First-principles data

Experimentally, MnSe (P63mc) has a volume of 24.70 Å³/atom (diffraction). According to r2SCAN, manganese(II) selenide in P63/mmc has a volume of 19.7 Å³/atom. At the optB88-vdW level, ordered Ge0.25Si0.75 in R3m shows a volume of 21.1 Å³/atom.